Calculated properties

- MnFe2Si (Fm-3m), +0.8% biaxial strain in the (110) plane: MVS net moment 1.70 μB per atom [lab value: unstrained MnFe2Si (Fm-3m): saturation moment per atom 0.525 μB (magnetization)]
- Ag2PtPdSr2Ge4 (C222, #21): DFT (PBEsol) volume 20.1 Å³ per atom
- Hf3ZrCN3 (Pm-3m): r2SCAN meta-GGA energy of formation -1.83 eV per atom
- MgCs2I2Cl2 (I4/mmm, #139): HISS theoretical smallest direct gap 5.058 eV
- AuSn2Sb (R3m): DFT (PBEsol) (remark: without LO-TO splitting) top optical phonon 126 cm⁻¹
- LaLuPt2 (Amm2): WC density of states within about 0.2 eV of the Fermi level 0.602 states/eV per atom, mean Fermi velocity 4.855 10⁵ m/s
- Zr3Mn3Co3SiGe2 (Imm2): r²SCAN+rVV10 hole mass (harmonic mean over directions) 0.466 m_e
- Hg3Cd2STe4 (Cm, #8), uniaxially strained by -2.4% along [010]: N12 (remark: without LO-TO splitting) top optical phonon 249 cm⁻¹